With SevenNet-0 (machine-learned potential), we obtain for hexagonal W₄AuGeC₂ (P6̄m2, hexagonal) (on the lattice of Cr4AuGeC2) a C44 of 196.8 GPa, a ν_VRH of 0.408, a longitudinal acoustic velocity (polycrystalline average) of 6.673 km/s, an isotropic aggregate VS of 2.629 km/s and a Debye temperature ΘD from the average sound velocity of 395.2 K.

With PET-OMat-S (machine-learned potential), we obtain for hexagonal Y₂ZrCu₆ (P6/mmm, hexagonal) a C44 of 20.17 GPa, a ν_VRH of 0.396, a longitudinal acoustic velocity (polycrystalline average) of 3.948 km/s, an isotropic aggregate VS of 1.638 km/s and a Debye temperature ΘD from the average sound velocity of 213.5 K.

With SevenNet-l3i5 (machine-learned potential), we obtain for tetragonal CdNi₂Al (P4/mmm, tetragonal) a C44 of 41.74 GPa, a ν_VRH of 0.367, a longitudinal acoustic velocity (polycrystalline average) of 4.824 km/s, an isotropic aggregate VS of 2.211 km/s and a Debye temperature ΘD from the average sound velocity of 310.1 K.

Calculations on tetragonal Co₅Pt₄ (I4/mmm, tetragonal) with PET-OMat-S (machine-learned potential) yield a C44 of 129.8 GPa, a ν_VRH of 0.243, a longitudinal acoustic velocity (polycrystalline average) of 4.264 km/s, an isotropic aggregate VS of 2.484 km/s and a Debye temperature ΘD from the average sound velocity of 347.8 K.

Calculations on trigonal In₆N₂P₃As (P3m1, trigonal) with MACE-MPA-0 (machine-learned potential) yield a C44 of 21.30 GPa, a ν_VRH of 0.333, a calculated Vickers hardness (empirical relation) of 3.896 GPa, a longitudinal acoustic velocity (polycrystalline average) of 4.415 km/s, an isotropic aggregate VS of 2.209 km/s and a Debye temperature ΘD from the average sound velocity of 258.8 K.

Calculations on CoRuAl (P3m1) (on the lattice of CoAgAl) with DFT (r2SCAN) (remark: doubtful) yield a C44 of 62.46 GPa, a ν_VRH of 0.232, a longitudinal acoustic velocity (polycrystalline average) of 5.413 km/s, an isotropic aggregate VS of 3.198 km/s and a Debye temperature ΘD from the average sound velocity of 432.4 K.

Calculations on rhombohedral Ir₃Cu₂ (R3̄m, rhombohedral) with PET-OMat-S (machine-learned potential) yield a C44 of 84.81 GPa, a ν_VRH of 0.297, a longitudinal acoustic velocity (polycrystalline average) of 4.809 km/s, an isotropic aggregate VS of 2.582 km/s and a Debye temperature ΘD from the average sound velocity of 359.0 K.

Calculations on Eu2GeN2O2 (P-3m1) with SevenNet-0 (machine-learned potential) yield a C44 of 1.17 GPa and a ν_VRH of 0.427.

With DFT-PBEsol, we obtain for cubic TaRuNi₄ (F4̄3m, cubic) a C44 of 133.9 GPa, a maximum local spin moment of 0.311 μ_B, a ν_VRH of 0.292, a longitudinal acoustic velocity (polycrystalline average) of 6.029 km/s, an isotropic aggregate VS of 3.269 km/s and a Debye temperature ΘD from the average sound velocity of 476.9 K.

With PET-OMat-S (machine-learned potential), we obtain for tetragonal ordered Hf₀.₈Zr₀.₂Ir (P4/mmm, tetragonal) a C44 of 56.04 GPa, a ν_VRH of 0.391, a longitudinal acoustic velocity (polycrystalline average) of 3.918 km/s, an isotropic aggregate VS of 1.659 km/s and a Debye temperature ΘD from the average sound velocity of 214.8 K.

With SevenNet-0 (machine-learned potential), we obtain for rhombohedral In₃Al₄As₄Bi₃ (R3m, rhombohedral) a C44 of 12.44 GPa, a ν_VRH of 0.352, a longitudinal acoustic velocity (polycrystalline average) of 3.336 km/s, an isotropic aggregate VS of 1.593 km/s and a Debye temperature ΘD from the average sound velocity of 171.5 K.

Calculations on trigonal NbMn₈Fe₃ (P3m1, trigonal) with SevenNet-0 (machine-learned potential) yield a C44 of 27.67 GPa, a ν_VRH of 0.350, a longitudinal acoustic velocity (polycrystalline average) of 4.419 km/s, an isotropic aggregate VS of 2.124 km/s and a Debye temperature ΘD from the average sound velocity of 313.0 K.

Calculations on NbW4Mo5 (P4/mmm) with DFT-PBEsol yield a C44 of 123.4 GPa, a ν_VRH of 0.292, a longitudinal acoustic velocity (polycrystalline average) of 5.848 km/s, an isotropic aggregate VS of 3.169 km/s and a Debye temperature ΘD from the average sound velocity of 420.9 K.

With MACE-MPA-0 (machine-learned potential), we obtain for hexagonal MnAl₆Si₂ (P6̄2m, hexagonal) a C44 of 36.82 GPa, a ν_VRH of 0.359, a longitudinal acoustic velocity (polycrystalline average) of 6.017 km/s, an isotropic aggregate VS of 2.820 km/s and a Debye temperature ΘD from the average sound velocity of 383.4 K.

Calculations on tetragonal Hf₂AgAs₄ (P4̄m2, tetragonal) with PET-MAD-S 1.6 (machine-learned potential) yield a C44 of 27.28 GPa, a ν_VRH of 0.327, a longitudinal acoustic velocity (polycrystalline average) of 3.992 km/s, an isotropic aggregate VS of 2.025 km/s and a Debye temperature ΘD from the average sound velocity of 250.4 K.

Calculations on hexagonal HfS (hafnium monosulfide) (P6₃/mmc, hexagonal) with SevenNet-0 (machine-learned potential) yield a C44 of 59.39 GPa, a ν_VRH of 0.319, a longitudinal acoustic velocity (polycrystalline average) of 4.699 km/s, an isotropic aggregate VS of 2.424 km/s and a Debye temperature ΘD from the average sound velocity of 313.9 K.

With MACE-MPA-0 (machine-learned potential), we obtain for trigonal ordered Hf₀.₅Zr₀.₅Cr₂ (P3̄m1, trigonal) a C44 of 35.18 GPa, a ν_VRH of 0.390, a longitudinal acoustic velocity (polycrystalline average) of 5.322 km/s, an isotropic aggregate VS of 2.262 km/s and a Debye temperature ΘD from the average sound velocity of 307.4 K.

Calculations on rhombohedral Fe₃Pb₂ (R3̄m, rhombohedral) with MACE-MPA-0 (machine-learned potential) yield a C44 of 35.33 GPa, a ν_VRH of 0.292, a longitudinal acoustic velocity (polycrystalline average) of 3.091 km/s, an isotropic aggregate VS of 1.675 km/s and a Debye temperature ΘD from the average sound velocity of 210.7 K.

Calculations on tetragonal Sc₅Cu₄Al (P4/mmm, tetragonal) with PET-OMat-S (machine-learned potential) yield a C44 of 55.73 GPa, a ν_VRH of 0.304, a longitudinal acoustic velocity (polycrystalline average) of 5.300 km/s, an isotropic aggregate VS of 2.812 km/s and a Debye temperature ΘD from the average sound velocity of 359.3 K.

Calculations on TaCu8 (I4/mmm) with EAM (force field) yield a C44 of 83.26 GPa, a ν_VRH of 0.307, a longitudinal acoustic velocity (polycrystalline average) of 4.137 km/s, an isotropic aggregate VS of 2.182 km/s and a Debye temperature ΘD from the average sound velocity of 315.8 K.

Calculations on tetragonal LiCdBN₂ (I4̄m2, tetragonal) (on the lattice of LiMgBN2) with hybrid DFT (HSE06) yield a C44 of -20.81 GPa.

In the lab, AlAs (F-43m) shows a Knoop hardness of 5 GPa, a longitudinal speed of sound of 5.7 km/s (approximate, derived from GaAs/AlAs superlattice line frequencies with elastic model, along growth axis, Raman folded acoustic phonons) and a Debye temperature of 416 K (single crystal). In the lab, AlAs (zincblende, F-43m) shows a Poisson's ratio of 0.26. Calculations on SC16 aluminium arsenide with DFT-PBEsol yield a C44 of 44.05 GPa, a ν_VRH of 0.253, a calculated Vickers hardness (empirical relation) of 6.394 GPa, a longitudinal acoustic velocity (polycrystalline average) of 5.634 km/s, an isotropic aggregate VS of 3.238 km/s and a Debye temperature ΘD from the average sound velocity of 388.4 K.

Calculations on tetragonal Pb₂MgSi₂O₇ (P4̄2₁m, tetragonal) with SevenNet-0 (machine-learned potential) yield a C44 of 26.33 GPa, a ν_VRH of 0.296, a longitudinal acoustic velocity (polycrystalline average) of 4.313 km/s, an isotropic aggregate VS of 2.320 km/s and a Debye temperature ΘD from the average sound velocity of 314.1 K.

With WC, we obtain for RuPt3 (Pm-3m) a C44 of 152.2 GPa, a ν_VRH of 0.328, a longitudinal acoustic velocity (polycrystalline average) of 4.889 km/s, an isotropic aggregate VS of 2.472 km/s and a Debye temperature ΘD from the average sound velocity of 337.0 K.